Task: estimate the BEEF-vdW result for Zn3In2S6 (P3m1, no. 156).
Answer: volume 22.6 Å³ per atom
Experimentally, it has a volume of 22.29 Å³/atom (diffraction).